{"formula": "Cu7Ge3", "sg": "C2/m", "xc": "r²SCAN", "shear modulus [GPa]": 35.4, "Young's modulus [GPa]": 97.5, "Poisson ratio": 0.38, "density [g/cm³]": 8.62, "hydrostatic bulk modulus [GPa]": 134, "universal anisotropy index": 0.30}
{"formula": "YInMo2O8", "sg": "P-3m1", "xc": "r2SCAN+U", "shear modulus [GPa]": 13.7, "Young's modulus [GPa]": 36.3, "Poisson ratio": 0.32, "density [g/cm³]": 3.78, "hydrostatic bulk modulus [GPa]": 30.9, "universal anisotropy index": 0.89}
{"formula": "spinel nickel germanate", "xc": "r2SCAN+U", "shear modulus [GPa]": 91.4, "Young's modulus [GPa]": 239, "Poisson ratio": 0.31, "density [g/cm³]": 6.03, "hydrostatic bulk modulus [GPa]": 208, "universal anisotropy index": 0.04, "expt.": "bulk modulus 203 GPa"}
{"formula": "Ca5As3F", "sg": "I4/mcm", "xc": "r²SCAN", "shear modulus [GPa]": 32.1, "Young's modulus [GPa]": 79.5, "Poisson ratio": 0.24, "density [g/cm³]": 3.43, "hydrostatic bulk modulus [GPa]": 50.4, "universal anisotropy index": 0.18}
{"formula": "CaMnO3 (calcium manganite)", "sg": "P6_322", "xc": "r2SCAN+U", "shear modulus [GPa]": 58.7, "Young's modulus [GPa]": 151, "Poisson ratio": 0.28, "density [g/cm³]": 3.76, "hydrostatic bulk modulus [GPa]": 113, "universal anisotropy index": 0.71, "expt.": "CaMnO3 (orthorhombic perovskite, Pnma): bulk modulus 173.4 GPa (powder, synchrotron XRD in diamond anvil cell)"}
{"formula": "MnAl5", "sg": "P6_322", "xc": "r²SCAN", "shear modulus [GPa]": 65.3, "Young's modulus [GPa]": 155, "Poisson ratio": 0.19, "density [g/cm³]": 3.52, "hydrostatic bulk modulus [GPa]": 82.3, "universal anisotropy index": 0.00}
{"formula": "CrTaO4", "sg": "C2/m", "xc": "r2SCAN+U", "shear modulus [GPa]": 77.6, "Young's modulus [GPa]": 205, "Poisson ratio": 0.32, "density [g/cm³]": 6.58, "hydrostatic bulk modulus [GPa]": 189, "universal anisotropy index": 1.1, "expt.": "CrTaO4 (alloy, P42/mnm): shear modulus 107 GPa, Young's modulus 268 GPa, bulk modulus 181 GPa"}
{"formula": "Pd2GeO6", "sg": "C2/m", "xc": "r2SCAN+rVV10", "shear modulus [GPa]": 53.7, "Young's modulus [GPa]": 134, "Poisson ratio": 0.24, "density [g/cm³]": 6.31, "hydrostatic bulk modulus [GPa]": 50.5, "universal anisotropy index": 8.8}
{"formula": "MgSb2S4", "sg": "C2/m", "xc": "r2SCAN+rVV10", "shear modulus [GPa]": 14.6, "Young's modulus [GPa]": 37.1, "Poisson ratio": 0.27, "density [g/cm³]": 3.64, "hydrostatic bulk modulus [GPa]": 24.2, "universal anisotropy index": 2.7}
{"formula": "Rh8Al", "sg": "I4/mmm", "xc": "r²SCAN", "shear modulus [GPa]": 123, "Young's modulus [GPa]": 320, "Poisson ratio": 0.29, "density [g/cm³]": 11.4, "hydrostatic bulk modulus [GPa]": 259, "universal anisotropy index": 0.43}
{"formula": "Sc2(SeO4)3", "sg": "P2_1/c", "xc": "r²SCAN", "shear modulus [GPa]": 28.1, "Young's modulus [GPa]": 66.3, "Poisson ratio": 0.18, "density [g/cm³]": 3.36, "hydrostatic bulk modulus [GPa]": 32.1, "universal anisotropy index": 0.62, "expt.": "density 3.37 g/cm³ (monoclinic, X-ray density)"}
{"formula": "SrAgP", "sg": "P63/mmc", "xc": "r²SCAN", "shear modulus [GPa]": 39.6, "Young's modulus [GPa]": 97.8, "Poisson ratio": 0.24, "density [g/cm³]": 5.38, "hydrostatic bulk modulus [GPa]": 58.9, "universal anisotropy index": 0.30}
{"formula": "BaSc2As2O", "sg": "P4/mmm", "xc": "r²SCAN", "shear modulus [GPa]": 43.2, "Young's modulus [GPa]": 106, "Poisson ratio": 0.23, "density [g/cm³]": 4.93, "hydrostatic bulk modulus [GPa]": 58.8, "universal anisotropy index": 1.5}
{"formula": "Cr3FePd12", "sg": "P4/mmm", "xc": "r²SCAN", "shear modulus [GPa]": 60.9, "Young's modulus [GPa]": 163, "Poisson ratio": 0.34, "density [g/cm³]": 10.5, "hydrostatic bulk modulus [GPa]": 171, "universal anisotropy index": 1.4}
{"formula": "monoclinic lithium metatitanate", "xc": "r²SCAN", "shear modulus [GPa]": 79.8, "Young's modulus [GPa]": 196, "Poisson ratio": 0.23, "density [g/cm³]": 3.46, "hydrostatic bulk modulus [GPa]": 117, "universal anisotropy index": 1.3, "expt.": "density 3.42 g/cm³"}
{"formula": "TlCeSe2", "sg": "R-3m", "xc": "r2SCAN+rVV10", "shear modulus [GPa]": 21.9, "Young's modulus [GPa]": 55.8, "Poisson ratio": 0.28, "density [g/cm³]": 6.73, "hydrostatic bulk modulus [GPa]": 41.4, "universal anisotropy index": 1.0}
{"formula": "LiBC4N4 (lithium tetracyanoborate)", "sg": "P-43m", "xc": "r²SCAN", "shear modulus [GPa]": 5.6, "Young's modulus [GPa]": 15.8, "Poisson ratio": 0.41, "density [g/cm³]": 1.22, "hydrostatic bulk modulus [GPa]": 30.0, "universal anisotropy index": 1.6, "expt.": "density 1.228 g/cm³ (cubic, calculated from X-ray cell)"}
{"formula": "Ba2Co2Ge2N", "sg": "P-1", "xc": "r²SCAN", "shear modulus [GPa]": 27.3, "Young's modulus [GPa]": 69.8, "Poisson ratio": 0.28, "density [g/cm³]": 6.10, "hydrostatic bulk modulus [GPa]": 50.3, "universal anisotropy index": 1.5}
{"formula": "Mn2Fe3Cr(PO4)6", "sg": "P1", "xc": "r2SCAN+U", "shear modulus [GPa]": 48.2, "Young's modulus [GPa]": 129, "Poisson ratio": 0.34, "density [g/cm³]": 3.45, "hydrostatic bulk modulus [GPa]": 131, "universal anisotropy index": 0.85}
{"formula": "Au3ZrTe4", "sg": "P-43m", "xc": "r2SCAN+rVV10", "shear modulus [GPa]": 16.4, "Young's modulus [GPa]": 42.1, "Poisson ratio": 0.29, "density [g/cm³]": 8.44, "hydrostatic bulk modulus [GPa]": 32.7, "universal anisotropy index": 0.00}
{"formula": "Sc2MgAg", "sg": "P4/mmm", "xc": "r²SCAN", "shear modulus [GPa]": 34.1, "Young's modulus [GPa]": 86.9, "Poisson ratio": 0.28, "density [g/cm³]": 4.30, "hydrostatic bulk modulus [GPa]": 63.8, "universal anisotropy index": 1.5}
{"formula": "La2CuZnAs2O2", "sg": "P-4m2", "xc": "r²SCAN", "shear modulus [GPa]": 39.5, "Young's modulus [GPa]": 101, "Poisson ratio": 0.28, "density [g/cm³]": 6.57, "hydrostatic bulk modulus [GPa]": 74.0, "universal anisotropy index": 0.61}
{"formula": "La4RhCu", "sg": "P21/m", "xc": "r²SCAN", "shear modulus [GPa]": 14.8, "Young's modulus [GPa]": 39.1, "Poisson ratio": 0.32, "density [g/cm³]": 6.70, "hydrostatic bulk modulus [GPa]": 34.6, "universal anisotropy index": 0.81}
{"formula": "La2C2Se", "sg": "C2/c", "xc": "r²SCAN", "shear modulus [GPa]": 31.9, "Young's modulus [GPa]": 83.5, "Poisson ratio": 0.31, "density [g/cm³]": 5.77, "hydrostatic bulk modulus [GPa]": 73.6, "universal anisotropy index": 2.3}